1. PtCoCu2Al6 (P3m1): r²SCAN density of states within about 0.2 eV of the Fermi energy 0.222 states/eV per atom
2. PdSi (Pm-3m): SCAN+rVV10 cell volume per atom 13.6 Å³/atom [experimental value: PdSi (Pnma): volume = 14.51 Å³/atom (diffraction)]
3. MgCdC₂O₆ (R-3, no. 148), at the lattice parameters of MgFeC₂O₆: PBEsol B0 169 GPa
4. Ti₂IrPtNi₂Zn₂ (P-4m2, no. 115): PBEsol cell volume per atom 13.3 Å³/atom